Computed values

## Y4GeSe2S (P2/m)
r²SCAN results
atomic volume: 23.8 A^3/atom

## Co2Ru2Ir5 (P-1)
r²SCAN results
atomic volume: 13.4 A^3/atom

## Y4RuZn (F-43m)
r²SCAN results
atomic volume: 25.2 A^3/atom

## Na2TaCl6 (P21/c)
r2SCAN+rVV10 results
atomic volume: 23.6 A^3/atom

## Y3Rh2Ir (P-3m1)
r²SCAN results
atomic volume: 19.9 A^3/atom

## Gd4GeI6 (C2/c)
r2SCAN+rVV10 results
atomic volume: 35.7 A^3/atom
measured: volume 35.63 Å³/atom (293 K, diffraction)

## K2Be2SnF8 (R-3m)
r²SCAN results
atomic volume: 13.1 A^3/atom

## RbIn2Sn2Cl7 (Imm2)
r2SCAN+rVV10 results
atomic volume: 32.6 A^3/atom

## Cs6ZnBr8 (R-3)
r2SCAN+rVV10 results
atomic volume: 40.0 A^3/atom

## Nb2FeSi2 (C2/m)
r²SCAN results
atomic volume: 14.3 A^3/atom

## Mg2Ga5Al2 (P-1)
r²SCAN results
atomic volume: 18.8 A^3/atom

## Sc3SbO7 (C2221)
r²SCAN results
atomic volume: 11.5 A^3/atom

## SrIr2In5 (Immm)
r²SCAN results
atomic volume: 23.4 A^3/atom

## La3AuS6 (P-1)
r2SCAN+rVV10 results
atomic volume: 25.6 A^3/atom

## BaLaIn2 (P4/mmm)
r²SCAN results
atomic volume: 34.7 A^3/atom

## TlMnTeO6 (P312)
r²SCAN results
atomic volume: 13.0 A^3/atom

## Mg4RhCu3 (P4/mmm)
r²SCAN results
atomic volume: 15.0 A^3/atom

## Sc9HfAl2 (P4/mmm)
r²SCAN results
atomic volume: 22.6 A^3/atom

## LaPt2Zn2 (P4/mmm)
r²SCAN results
atomic volume: 19.6 A^3/atom

## Ca2Pd6Zn9 (P6/mmm)
r²SCAN results
atomic volume: 18.0 A^3/atom

## K3Mg2F7 (I4/mmm)
r²SCAN results
atomic volume: 13.8 A^3/atom

## CaPd4P2 (Cmmm)
r²SCAN results
atomic volume: 16.0 A^3/atom

## KCuRu2O8 (R-3)
r²SCAN results
atomic volume: 14.3 A^3/atom

## Cs2CaIBr3 (Immm)
r2SCAN+rVV10 results
atomic volume: 43.7 A^3/atom